Simulation summary

WC predicts that ordered Ga0.5Al1.5O3 (space group R3) (uniaxial strain ε = -1% along [0001]) has a calculated smallest direct gap of 4.515 eV. In the lab, Ga0.5Al1.5O3 (alloy, R-3c) shows a band gap of 7.88 eV (film, XPS energy-loss onset).
PBE0@PBE gives cubic cesium iodide a calculated smallest direct gap of 5.460 eV. As measured, it has a band gap of 6.2 eV.
HSE06@PBE gives Ge3 N8 Si2 Sn1 (space group Pm) a calculated smallest direct gap of 3.476 eV.
DFT (PBE) predicts that Hf1 Pt1 S2 Se2 (space group P2/m) has a calculated smallest direct gap of 0.649 eV.
DFT (PBEsol) predicts that Cs6 S6 Sn1 Zn1 (space group Cm) ((100) biaxial strain, ε = +2.4%) has a calculated smallest direct gap of 1.961 eV.
HSE06@PBE gives MgCdSn2O6 (space group R3) a calculated smallest direct gap of 3.202 eV.
mBJ predicts that layered Li2MnO3 ((001) biaxial strain, ε = +3%) has a calculated smallest direct gap of 3.594 eV. In the lab, unstrained Li2MnO3 (C2/m) shows an optical gap of 2.03 eV (roughly, at an unstated temperature, from the optical absorption edge).
rSCAN predicts that Li2 Nb1 S6 Ta1 (space group R3) ((0001) biaxial strain, ε = +1%) has a calculated smallest direct gap of 1.160 eV.
GFN1-xTB (tight binding) predicts that ordered W0.75Mo0.25Se2 (space group Pmm2) (uniaxial strain ε = +1.2% along [010]) has a calculated smallest direct gap of 1.439 eV.
DFT (r2SCAN) predicts that SnO (stannous oxide) (space group Pmn2_1) has a calculated smallest direct gap of 2.407 eV. As measured, SnO (P4/nmm) has a smallest direct gap of 2.27 eV.
DFT (PBEsol) predicts that calcite-type lutetium borate ((0001) biaxial strain, ε = -2%) has a calculated smallest direct gap of 5.216 eV.
revPBE gives Cd1 Ge1 H2 O4 (space group Pm) a calculated smallest direct gap of 1.480 eV.